DFT results

- Al2 Cr1 Ni1 Rh4 (No. 123), lattice parameters set to CrRh4NiGa2 values: PBEsol+DMFT computed energy gap 0.00 eV
- Bi4 Cd1 Ga4 Se1 (No. 160), at p = 6 GPa: LDA computed energy gap 0.00 eV
- La1 Pt1 Sn2 (No. 63): BEEF-vdW computed energy gap 0.00 eV
- Lu8AsP3Sb4 (I4/mmm): BEEF-vdW computed energy gap 0.00 eV
- Pt1 Ti1 (No. 129): MS2 computed energy gap 0.00 eV
- Ba1 Cu3 O4 (No. 65), ε_[100] = -0.75%, uniaxial: r²SCAN (remark: doubtful: the run may have ended in a false, metastable or unconverged electronic or spin state) computed energy gap 0.00 eV
- Al2 C2 Cr1 Nb3 (No. 156): WC computed energy gap 0.00 eV
- Mn1 Ni1 Sn1 (No. 194): HISS computed energy gap 0.00 eV
- Si3Ge4 (C2/m): HSE06 computed energy gap 1.11 eV
- Nb6FeSb2 (P-62m): HISS computed energy gap 0.00 eV
- nickel ditelluride (NiTe2) (No. 63): r2SCAN+rVV10 computed energy gap 0.00 eV; vs experimental value: NiTe2 (P-3m1): band gap 0 eV (a metal, no gap)
- C1 F2 N2 Sr2 (No. 164): PBEsol computed energy gap 3.79 eV